Computed values

ordered In₀.₆Al₀.₄P₀.₈Sb₀.₂ (Cm, no. 8) was studied in PBE (remark: doubtful: it includes the strain energy of another functional's geometry), where its energy of formation equals -0.31 eV/atom.

Within PBEsol, SrIn2Ag (P4/mmm) (-1.5% uniaxial strain along [100]) is found to have a density of states within about 0.2 eV of the Fermi level of 0.350 states/eV per atom, a mean Fermi velocity of 7.131 10⁵ m/s and a uniaxial stress, positive in tension of -0.851 GPa.

Within GW (G0W0@PBE), InP (shear strain of +2.4% between the [110] and [001] directions) is found to have a computed smallest direct gap of 1.116 eV. In the lab, unstrained InP (F-43m) shows a band gap of 1.35 eV (300 K).

Within PBEsol, Ti₃PbBa₂O₉ (P4/mmm, no. 123) is found to have a volume of 12.4 Å³/atom.

Within vdW-DF, NiPtAg2Au4 (P4/mmm) is found to have a density of states within about 0.4 eV of the Fermi level of 0.486 states/eV per atom.

Within PBEsol, Pd4GePb (P-6m2) is found to have a density of 12.12 g/cm³, a mean distance to the nearest neighbour of 2.627 Å, a lattice constant a of 4.461 Å, a lattice constant c of 5.611 Å and a mean distance from the Pb site to its 11 nearest neighbours of 2.822 Å.

Within PET-OMat-S (machine-learned potential), alpha-berlinite (AlPO₄) is found to have a volume of 13.7 Å³/atom. When it is measured, the volume is 12.86 Å³/atom (diffraction).

Within GLLB-SC, TaAlO₄ (I4₁md, no. 109) ((001) biaxial strain, ε = +1.5%) is found to have a computed band gap of 5.20 eV.

In2NP (P3m1) was studied in PBE, where its lattice constant a equals 3.878 Å, its lattice constant c equals 6.446 Å, its density equals 5.431 g/cm³ and its mean distance to the nearest neighbour equals 2.296 Å.

1T-PtTe₂ was studied in PBE, where its density equals 9.688 g/cm³, its mean distance to the nearest neighbour equals 2.721 Å, its lattice constant a equals 4.082 Å, its lattice constant c equals 5.348 Å and its mean distance from the Pt site to its 6 nearest neighbours equals 2.721 Å. Experimentally, it has a density of 10.16 g/cm³ (moncheite) and a = 4.023, c = 5.22 Å (CdI2 type, single crystal).

ordered GaTe₀.₅Se₀.₃₇₅S₀.₁₂₅ (P3m1, no. 156) was studied in r²SCAN+D3(BJ), where its energy of formation equals -0.52 eV/atom.

Within r²SCAN+rVV10, a 2D sheet of TiSe₂ is found to have a work function of 5.44 eV.